We ran rSCAN on a (100)-oriented AlGa2P3 surface [Cmc21] (film 5.8 angstroms in thickness) and found that its computed lowest direct bandgap is 1.774 eV.

We ran PET-OMAD-S (machine-learned potential) on Mg3HgZn4S8 [R3m] and found that its K0 is 65 GPa.

When ScBN2 [P3m1] is calculated with PBEsol, the lattice parameter a is 3.043 Å, the length of lattice vector c is 4.969 Å, the ρ_calc is 3.492 g/cm³, the nearest-neighbor distance averaged over all atoms is 1.686 Å and the avg. distance from Sc to its 4 NNs is 2.004 Å.

We ran PET-OMAD-S (machine-learned potential) on Ta2WCN2 [Amm2] and found that its atomic volume is 11.3 A^3/atom.

We ran PET-OMat-S (machine-learned potential) on the (110) surface of NiCu2 [Immm] (10.2 Å film) and found that its γ_surf is 1.63 J/m^2.

We ran HSE06 on ordered Hf0.5Zr0.5S2 [P2/m] and found that its computed lowest direct bandgap is 1.666 eV.

We ran PBE+rVV10L on Cl substituting for O (site 1 of 3) in ScLuAl2O6 [P-3m1] (1 in 18) (remark: doubtful: it includes the strain energy of another functional's geometry) and found that its energy of substitution is 5.60 eV.

We ran PBE on a (11-20)-oriented HgSnNP surface [P3m1] (film 3.9 angstroms in thickness) and found that its IP is 5.13 eV.

When a (001)-oriented Na2FeCdAs2 surface [P-4m2] (film 14.4 angstroms in thickness) is calculated with PBEsol, the DOS within ~0.2 eV of EF is 0.729 states/eV per atom, the degree of spin polarisation around EF is -70.07 % and the largest on-site spin moment is 2.954 μ_B.

When HfSnS2Se2 [P3m1] is calculated with rev-vdW-DF2, the lattice parameter a is 3.733 Å and the length of lattice vector c is 12.14 Å.

We ran LDA on a (10-10)-oriented hexagonal Na3Sb surface [P63/mmc] (film 13.9 angstroms in thickness) and found that its WF is 3.40 eV.

When Hf substituting for Zr in rock-salt ZrN [Fm-3m] (1 in 16) is calculated with PBE, the lattice parameter a is 4.593 Å, the ⟨d⟩ from the doped site to its 6 NNs is 2.257 Å and the atomic volume change ΔΩ/Ω0 is -0.228 %.

We ran HSE06@PBE on a (0001)-oriented Lu2S3 surface [R-3c] (film 6.0 angstroms in thickness) and found that its IP is 5.42 eV.

We ran rev-vdW-DF2 on MoWTe2Se2 [P3m1] and found that its lattice parameter a is 3.418 Å and its length of lattice vector c is 13.53 Å.

When a (100)-oriented CoNiB2 surface [Pmn21] (film 4.5 angstroms in thickness) is calculated with PET-OMat-S (machine-learned potential), the γ_surf is 2.70 J/m^2.

We ran r2SCAN on RbO3I [R3m] and found that its low-frequency dielectric constant is 7.5.

When the point defect Va_Se^{0} in SnZnSSe [R3m] (28-atom simulation cell, with respect to the elemental phases) is calculated with MACE-MPA-0 (machine-learned potential) (remark: doubtful: it includes the strain energy of another functional's geometry), the formation energy is 1.98 eV.

When AlCu [P4/mmm] (+1.5% biaxial strain in the (001) plane) is calculated with PBEsol+D3(BJ), the DOS within ~0.4 eV of EF is 0.301 states/eV per atom.

We ran LDA+SOC on a sheet of SrHfTe6 [Amm2] (1 layer) and found that its DOS within ~0.2 eV of EF is 0.370 states/eV per atom.

We ran PBEsol on a (100)-oriented ordered Sc0.8In0.2N surface [C2/m] (film 18.4 angstroms in thickness) and found that its WF is 3.40 eV.

When a slab cut parallel to the (001) plane of ThGe2 (thickness: approx. 10 Å) is calculated with LDA, the DOS within ~0.2 eV of EF is 0.576 states/eV per atom.

When MnNiGa [P63/mmc] is calculated with PBEsol, the lattice parameter a is 4.071 Å and the length of lattice vector c is 5.069 Å.

We ran PBE on an atomically thin sheet of Sn8Te3SSe4 (remark: doubtful: it includes the strain energy of another functional's geometry) and found that its mixing enthalpy ΔH_mix with respect to Sn2SSe and Sn2TeSe in the same 2D structure is 0.919 meV per atom.

When the point defect Zr_Nb in NbRuAl2 [I-4m2] (12.5% Zr doping) is calculated with PBEsol, the DOS within ~0.4 eV of EF is 0.467 states/eV per atom.

We ran HSE06@PBE on the (101) surface of ZrO2 [P42/nmc] (11.8 Å film) and found that its IP is 8.00 eV.

Measurements on PtS2 (1T layered, P-3m1) find a band gap of 1.03 eV (few layers, film, 3.8 nm, 77 K, STS). When an atomically thin sheet of PtS2 [P-3m1] (4 monolayers) is calculated with LDA, the computed VBM–CBM gap is 0.33 eV.

In experiments on SrF2 (fluorite, Fm-3m), the surface energy is 0.42 J/m² (controlled cleavage). When a (311)-oriented cubic SrF2 surface (film 8.8 angstroms in thickness) is calculated with PET-MAD-S 1.6 (machine-learned potential), the γ_surf is 1.06 J/m^2.

We ran PBE on ZrTaB2 [R-3m] and found that its DOS within ~0.2 eV of EF is 0.361 states/eV per atom, its mean Fermi speed is 6.827 10⁵ m/s, its Hill-averaged shear modulus GH is 121.9 GPa, its VRH Young's modulus is 304.7 GPa, its elastic stiffness coefficient c11 is 353.1 GPa and its elastic stiffness coefficient c12 is 110.3 GPa.

When WMoN2 [Pmm2] is calculated with PBEsol, the DOS within ~0.4 eV of EF is 0.523 states/eV per atom.

We ran r2SCAN on a (100)-oriented Mn2Sb surface [P4/nmm] (film 7.7 angstroms in thickness) (remark: not the ground state; doubtful: the cells may differ in a second way, such as a distortion that only some of them made, so their differences needn't come from the stated change) and found that its net magnetic moment μ is 2.32 μB/atom.

When D03 Fe3Ni is calculated with r2SCAN (remark: doubtful: the cell and its end members may not have kept one structure), the ΔE_mix vs. Im-3m Fe and Im-3m Ni is -62.23 meV per atom.

We ran PBE on Lu6TaNbO14 [C2/m] and found that its ρ_calc is 9.285 g/cm³, its nearest-neighbor distance averaged over all atoms is 2.068 Å, its lattice parameter a is 7.238 Å, its unit-cell edge length b is 10.38 Å, its length of lattice vector c is 7.371 Å and its conventional unit-cell parameter β is 90.04 deg.